First-principles data

[HSEsol] SrMnOTe (Cmcm): largest on-site spin moment = 3.603 Bohr magnetons
[PET-OMat-S (machine-learned potential)] NiRhRu2 (Pmmm): G_VRH = 137.9 GPa, Young's modulus (Voigt–Reuss–Hill average) = 350.7 GPa, Poisson's ratio from the Hill-averaged bulk and shear moduli = 0.272, longitudinal sound speed in the polycrystalline material = 6.194 km/s, polycrystalline transverse sound velocity = 3.469 km/s, Debye temperature ΘD from the average sound velocity = 486.7 K
[DFT-PBE] Mo2N (R-3m): length of lattice vector a = 2.901 Å, length of lattice vector c = 14.95 Å, density ρ = 9.419 g/cc, nearest-neighbor distance averaged over all atoms = 2.150 Å, shortest N–neighbor distance in the first coordination shell = 2.150 Å, longest N–neighbour distance in the first coordination sphere = 2.150 Å [experiment: Mo2N (cubic, Fm-3m): density 9.46 g/cm³ (298 K)]
[HSE06@PBE] ordered Mg0.5Cd0.5S (R3m), +2% biaxial strain in the (0001) plane: computed E_gap = 2.8 eV
[DFT-PBE] ε-TaN (P-62m), +3% biaxial strain in the (0001) plane (remark: doubtful): DOS within ~0.2 eV of EF = 0.103 states/eV per atom
[WC] WVSe4, 2D sheet (remark: doubtful): largest on-site spin moment = 0.000 Bohr magnetons
[GW (G0W0 from PBE)] rock-salt LiCl (Fm-3m), +1.6% biaxial strain in the (110) plane: computed E_gap = 9.0 eV [experiment: unstrained LiCl (Fm-3m): band gap 9.33 eV]
[DFT-PBE] Pb2TeS (R-3m): computed E_gap = 0.6 eV
[DFT-PBEsol] Sr2KAsBr2 (P-6m2): Debye temperature ΘD from the average sound velocity = 197.3 K
[rSCAN] Al12NbTa2Ti (Pmmm), +6.75% shear strain between [010] and [001]: DOS within ~0.4 eV of EF = 0.234 states/eV per atom
[SevenNet-0 (machine-learned potential)] InGa2P3 (I-4m2): E_form = -0.3 eV atom⁻¹
[DFT-PBEsol] fcc Ti: bulk modulus K = 114 GPa [experiment: Ti (P63/mmc): bulk modulus 110 GPa (polycrystal, 99.0% Ti, annealed bar)]
[PET-OMAD-S (machine-learned potential)] Ti2LaKO6 (Amm2), +0.5% biaxial strain in the (001) plane: mean atomic volume = 12 Å^3/atom
[MACE-MPA-0 (machine-learned potential)] MgSiO3 (C2/m) (remark: without LO-TO splitting): top zone-centre optical mode = 995 cm-1 [experiment: MgSiO3 (R-3): highest zone-centre phonon 802 cm⁻¹ (powder, 293 K, Raman spectroscopy)]
[MACE-MPA-0 (machine-learned potential)] HgZn2S3 (P63mc): lowest zone-centre optic mode frequency (negative when imaginary) = 23.71 cm-1
[HSE06@PBE] Ga4As3P (Cm), -3% biaxial strain in the (001) plane: computed min. direct gap = 1.443 eV [experiment: Ga4As3P (alloy, F-43m): band gap 1.72 eV (film, photoluminescence)]
[DFT-PBE] θ-Al2O3, +2% uniaxial strain along [001], other dimensions held: orientationally averaged effective hole mass (harmonic average) = 4.375 m0, elastic strain energy = 4.294 meV/atom, σ (uniaxial, tension positive) = 7.026 GPa
[DFT-PBE] AlB3N2P2 (R3m): orientationally averaged effective hole mass (harmonic average) = 0.409 m0
[rVV10] H2NiO2 (C2/m): mean atomic volume = 8 Å^3/atom [experiment: H2NiO2 (P-3m1): volume 7.80 Å³/atom (293 K, diffraction)]
[BLYP] Ni3Pd3FeMn (Pmmm): DOS within ~0.2 eV of EF = 0.681 states/eV per atom, spin polarization P close to the Fermi level = -42.27 %, largest on-site spin moment = 3.646 Bohr magnetons
[r2SCAN+D3(BJ)-ATM] La2TiGaO6 (P4/mmm), at 10 GPa: largest on-site spin moment = 0.368 Bohr magnetons
[rigid-ion Morse (force field)] cubic SnBaO3 (Pm-3m): longitudinal sound speed in the polycrystalline material = 6.206 km/s, polycrystalline transverse sound velocity = 3.581 km/s, Debye temperature ΘD from the average sound velocity = 490.6 K [experiment: longitudinal speed of sound 6150 m/s, or 6.15 km/s (cubic, single crystal, 298 K), transverse speed of sound 3.82 km/s (polycrystal, 95% dense, 295 K, ultrasonic pulse-echo), Debye temperature 522 K (cubic, ceramic, from elastic constants)]
[PBE+D3(BJ)] K5Sr2P3 (Fmmm): computed min. direct gap = 0.439 eV
[DFT-PBEsol] Mg3Cd5O8 (Pm): E_form = -1.6 eV atom⁻¹